Simulation summary

SnN (Fm-3m); GGA-PBEsol; density of states N(E) averaged over approximately EF ± 0.2 eV 0.455 states/eV per atom; average Fermi velocity 8.157 10⁵ m/s; shear modulus (VRH average) 51.87 GPa; isotropic Young's modulus in the Voigt–Reuss–Hill (VRH) scheme 139.1 GPa; second-order elastic constant C11 215.9 GPa; second-order elastic constant C12 110.6 GPa
B2 RuAl (Pm-3m); WC; calculated band gap 0.0 eV [lab value: band gap = 0 eV (metallic, no gap)]
HgZn3S2Se2 (P3m1); PBE+D3; volume per atom 22 Å^3/atom
Sn5S8Se2 (P-3m1), P-3m1 site ordering, fraction of unlike pairs = 10%; HSE06@PBE; calculated band gap 1.4 eV [lab value: SnS1.6Se0.4 (alloy, P-3m1): optical gap = 1.9 eV (300 K, piezoreflectance)]
AlBN2 (R3m); GW (G₀W₀@PBE); calculated minimum vertical band gap 5.488 eV
alpha-Ti (P63/mmc); WC; density of states N(E) averaged over approximately EF ± 0.2 eV 1.069 states/eV per atom; average Fermi velocity 2.726 10⁵ m/s
InSb3Se3Te3 (R3m); PBE+D3(BJ); volume per atom 28 Å^3/atom
lanthanum lutetium oxide (P-3m1); SevenNet-0 (machine-learned potential); volume per atom 14 Å^3/atom
IrCoAl2 (P4/mmm); GGA-PBEsol; density of states N(E) averaged over approximately EF ± 0.2 eV 0.329 states/eV per atom; spin polarization around the Fermi energy 11.94 %; largest atomic spin magnetic moment 0.200 μ_B
Sc5InN6 (P2/m), +2% [010] uniaxial strain; r²SCAN; hole eff. mass (directional harmonic avg.) 0.479 m_e; ΔE vs. the undeformed cell 5.349 meV/atom; axial stress under uniaxial loading (tensile positive) 7.287 GPa
RbKSn2O3 (R-3m), under biaxial strain of -1% in the (0001) plane; GGA-PBE; lowest ω_opt(Γ) (< 0 if imaginary) -70.22 cm⁻¹
W2MoSi6 (C222), -1.2% biaxial strain in the (100) plane; GGA-PBEsol; lowest ω_opt(Γ) (< 0 if imaginary) 158.9 cm⁻¹
Mn2IrCu (Pmmm); PET-OMat-S (machine-learned potential); formation energy 0.0 eV/atom
AlBNP (P-6m2), +1% uniaxial strain along [11-20]; PBE+D3(BJ); ΔE vs. the undeformed cell 1.649 meV/atom; axial stress under uniaxial loading (tensile positive) 3.740 GPa
InAl3O6 (R-3); SevenNet-l3i5 (machine-learned potential); incompressibility 170 GPa
Ti2Rh3Co3 (P-4m2), under biaxial strain of +1.5% in the (001) plane; GGA-PBE; volume per atom 13 Å^3/atom
BaPbZr2O6 (I4mm), under biaxial strain of +0.8% in the (001) plane; GGA-PBEsol; lattice parameter a 5.929 Å; c-axis lattice parameter 8.371 Å; ρ_calc 7.031 g/cm³; mean nearest-neighbour distance 2.189 Å; shortest O nearest-neighbour distance 2.015 Å; largest O–ligand distance in the first coordination shell 2.170 Å
L10 PtPd; revTPSS; lowest ω_opt(Γ) (< 0 if imaginary) 156.5 cm⁻¹
SiGe (R-3m); GFN1-xTB (tight binding) (remark: doubtful: the gap is so narrow that the bands may be crossed or inverted); calculated minimum vertical band gap 0.114 eV
ScCuCo2S4 (P4/mmm); GGA-PBE; density of states N(E) averaged over approximately EF ± 0.2 eV 0.729 states/eV per atom; spin polarization around the Fermi energy 0.80 %
Y2AlAs3 (P-6m2); GGA-PBEsol; volume per atom 22 Å^3/atom
CsRb3Cl2Br2 (I4/mmm); GGA-PBE; lattice parameter a 6.959 Å; c-axis lattice parameter 14.00 Å; ρ_calc 3.038 g/cm³; mean nearest-neighbour distance 3.450 Å
trogtalite (cobalt diselenide); DFT-LDA; magnetic moment 0.0 Bohr magnetons per atom
SnSi3C2Ge2 (Pm); r²SCAN; shortest Ge nearest-neighbour distance 2.374 Å